Simulation summary

Formula	Symmetry	Case	Method	Remark	Result	experiment
Zr4Co7Ge6	Im-3m, no. 229	-	GGA-PBE	-	volume per atom 14.4 Å³ per atom	-
W2Se3Te	-	two-dimensional structure	GGA-PBEsol	-	lattice constant a 3.324 Å; lattice parameter b 5.745 Å; average nearest-neighbor distance ⟨d_NN⟩ 2.553 Å; geometric thickness (center to center of the outermost atoms) 3.555 Å; minimum first-shell distance around W 2.519 Å; longest center-to-vertex distance in the W coordination polyhedron 2.701 Å	-
CoPtFe	I4mm, no. 107	-	GGA-PBEsol	-	total magnetic moment per atom 1.64 μB/atom	-
K2Br3	R-3c, no. 167	at 6 GPa	GGA-PBEsol	-	volume per atom 26.4 Å³ per atom	-
SnMoSe4	-	two-dimensional structure, +2.4% uniaxial strain in its plane, at right angles to a shortest lattice vector, other dimensions held	GGA-PBE	-	density of states within about 0.2 eV of the Fermi energy 0.355 states/eV per atom; in-plane uniaxial stress (+ tensile, − compressive) 1.336 N/m	-
Cs2BiSbTe4	C2/m, no. 12	-	LDA	doubtful: it includes the strain energy of another functional's geometry	heat of formation -0.58 eV atom⁻¹	-
TiCrCN	R3m, no. 160	-	GGA-PBEsol	not the ground state	unscreened plasma frequency along c 4.803 eV; orientationally averaged ρλ figure of merit 8.698 10⁻¹⁶ Ω m²; ρλ figure of merit for basal-plane transport 9.098 10⁻¹⁶ Ω m²; c-axis resistivity–mean free path product 7.994 10⁻¹⁶ Ω m²	-
MgLi2	Fd-3m	+2% biaxial strain in the (001) plane, other dimensions held	LDA	-	density of states within about 0.2 eV of the Fermi energy 0.529 states/eV per atom; elastic strain energy 2.908 meV atom⁻¹; average in-plane stress (tensile positive) 1.179 GPa	-
Mn2P	P-62m	no spin	r²SCAN	-	density of states within about 0.2 eV of the Fermi energy 1.082 states/eV per atom	-
cubic potassium tantalate	-	-3% biaxial strain in the (001) plane	PET-OMat-S (machine-learned potential)	without LO-TO splitting	highest-frequency Γ mode without LO–TO splitting 623 cm-1	unstrained KTaO3 (cubic perovskite, Pm-3m): highest zone-centre phonon = 838 cm⁻¹ (232 K, infrared reflectance)
Heusler Ni2MgSn	-	-	LDA	-	density of states within about 0.2 eV of the Fermi energy 0.482 states/eV per atom; ⟨v_F⟩ 6.713 10⁵ m/s	-
platinum disulfide (PtS2)	-	two-dimensional structure	GGA-PBEsol	-	frequency of the lowest Γ-point optical mode (negative values denote imaginary frequencies) 300.1 cm-1	-
LaYTi2O6	P4/mmm, no. 123	-	GGA-PBE	-	density of states within about 0.2 eV of the Fermi energy 0.392 states/eV per atom	-
NaScSe2O6	Pnma, no. 62	+2.25% shear strain between [010] and [100]	GGA-PBEsol	doubtful: the cell isn't fully relaxed	directionally averaged hole effective mass (harmonic mean) 1.798 m₀; elastic strain energy 0.428 meV atom⁻¹; stress in shear 0.397 GPa	-
14H-silicon carbide	P3m1, no. 156	+1% biaxial strain in the (0001) plane	GGA-PBE	-	calculated VBM–CBM gap 1.78 eV	unstrained SiC (phase not stated): band gap = 2.3 eV (298 K, one of two polymorphs)
SnS	-	sheet, +1.5% biaxial strain in its plane	HSE03	-	electron affinity χ 3.03 eV	-
zirconia (ZrO2)	P4_2/nmc, no. 137	+1% uniaxial strain along [001]	HSE06@PBE	-	calculated VBM–CBM gap 6.14 eV	unstrained ZrO2 (tetragonal, P42/nmc): band gap = 5.8 eV
bcc tantalum	-	+1% biaxial strain in the (001) plane	GGA-PBE	-	volume per atom 18.4 Å³ per atom	unstrained Ta (Im-3m): volume = 18.01 Å³/atom (diffraction)
NiAl2	P-3m1	-	MACE-MPA-0 (machine-learned potential)	-	heat of formation -0.31 eV atom⁻¹	-
Co2PAs	Pmc21	-3.6% biaxial strain in the (001) plane	GGA-PBEsol	-	lattice constant a 3.215 Å; lattice parameter b 5.442 Å; c 5.313 Å; mass per unit volume 7.993 g/cm3; average nearest-neighbor distance ⟨d_NN⟩ 2.224 Å; minimum first-shell distance around As 2.272 Å	-
CdZnSe2	P3m1, no. 156	-	LDA	without LO-TO splitting	highest-frequency Γ mode without LO–TO splitting 225 cm-1	-
cesium calcium hydride (CsCaH3)	Pm-3m, no. 221	+2% biaxial strain in the (111) plane	LDA	without LO-TO splitting	highest-frequency Γ mode without LO–TO splitting 1061 cm-1	-
Ni2AlSb	P4mm	-3% biaxial strain in the (100) plane	GGA-PBE	-	volume per atom 14.8 Å³ per atom	-
rock-salt zinc oxide	Fm-3m, no. 225	-	PBE+D3	-	m_e* 0.18 m₀	ZnO (wurtzite, P63mc): electron mass = 0.29 m_e (polaron mass, cyclotron resonance)